Computed values

NaOH (space group Cmcm), pH: 7 by a Pourbaix diagram (r²SCAN, with tabulated energies of ions and oxides) -> ΔG_pbx (pH 7, 1.23 V) 0.40 eV per atom, fraction of non-O, non-H atoms dissolved or released as gas at pH 7 and 1.23 V 100 %, PBR based on oxygen-containing solid products (pH 7, 1.23 V) 0.0
PbMnO2 (space group Pnma) by r²SCAN+U -> max. atomic moment 3.95 μ_B, μ_0M_s 0.00 T, energy of the lowest non-ferromagnetic order relative to the ferromagnetic state -63 meV per magnetic atom
Tl2MnSiSe4 (space group I-42m) by r2SCAN -> max. atomic moment 4.32 μ_B, μ_0M_s 0.00 T, energy of the lowest non-ferromagnetic order relative to the ferromagnetic state -13 meV per magnetic atom
magnesium nickel gallium hydride MgNi2GaH (space group P4/mmm) by r2SCAN -> total magnetic moment per atom 0.00 μ_B/atom
ruthenium boride Ru7B3 (space group P63mc) by r2SCAN -> shear modulus μ 114 GPa, tensile modulus 304 GPa
intermetallic Zr2RuCd (space group P4/mmm) by r2SCAN -> volume per atom 19.5 Å3/atom
niobium iodide Nb3I8 (space group P3m1) by HSE06 -> calculated minimum vertical gap between the valence and conduction bands 0.98 eV
La2CuRuO6 (space group P21/c) by r2SCAN -> spin polarisation of the current along its most favourable direction 0.0 %, maximum altermagnetic splitting ΔE_max 0.00 eV, avg. altermagnetic splitting ΔE_avg 0.000 eV, energy gain of the most stable altermagnetic configuration over the lowest non-altermagnetic one -30.2 meV per magnetic atom
lithium iron oxide Li2FeO4 (space group Pmn21) by r²SCAN+U -> crystallographic density D_x 2.55 g/cc, energy above the lowest-energy combination of other phases 220 meV per atom
Hf2AsON (space group P3m1) by r²SCANh -> calculated minimum vertical gap between the valence and conduction bands 1.61 eV, crystallographic density D_x 10.55 g/cc
Cr4Si3F24 (space group R-3) by r²SCAN+U+rVV10 -> total magnetic moment per atom 0.19 μ_B/atom
NiFeOF3 (space group P-421m) by r²SCAN+U -> max. atomic moment 3.91 μ_B, μ_0M_s 0.00 T, energy of the lowest non-ferromagnetic order relative to the ferromagnetic state -63 meV per magnetic atom
hexagonal perovskite Ba5Ta4O15 by r2SCAN -> total magnetic moment per atom 0.00 μ_B/atom
vanadium germanide V5Ge3 (space group I4/mcm) by r2SCAN -> shear modulus μ 114 GPa, tensile modulus 269 GPa
YBO3 (space group R-3c) by r²SCAN+U -> calculated minimum vertical gap between the valence and conduction bands 5.80 eV
cobalt iron aluminum oxide CoFe3Al2O8 (space group Imm2) by HSE06 -> electronic band gap at the HSE06 level 1.24 eV
manganese iron germanide Mn2FeGe2 (space group Pnma) by r2SCAN -> ΔE_f -0.10 eV per atom
ytterbium lutetium oxide YbLu2O4 (space group Fd-3m) by r²SCANh -> ΔE_f -3.65 eV per atom
VCoNi (space group Imm2) by r2SCAN -> volume per atom 11.2 Å3/atom
intermetallic MnCo2Ga2 (space group P-3m1) by r2SCAN -> crystallographic density D_x 7.53 g/cc, energy above the lowest-energy combination of other phases 133 meV per atom, atomization energy per atom 3.76 eV per atom, density of states at the Fermi level 0.50 per eV per atom
manganese ruthenium bromide MnRuBr6 (space group P-31m) by r²SCAN+U -> max. atomic moment 4.49 μ_B, μ_0M_s 0.14 T, energy of the lowest non-ferromagnetic order relative to the ferromagnetic state 2.9 meV per magnetic atom
Y2MgCoO6 (space group P21/c) by r²SCAN+U -> ΔE_f -2.90 eV per atom
Sc3Ru2Ag3Zn4 (space group P4/mmm) by r2SCAN -> bulk modulus B_0 114 GPa
CsFeGeO4 (space group Cc) by r2SCAN -> volume per atom 18.2 Å3/atom